First-principles data

| Crystal | Space group | Case | Theory | Theoretical Eg^dir [eV] | measured |
|---|---|---|---|---|---|
| Ta2O5 | No. 59 | +1% strain along the [100] axis, no transverse cell relaxation | WC | 2.639 | unstrained Ta2O5 (Amm2): band gap 4.0 eV (powder, diffuse reflectance) |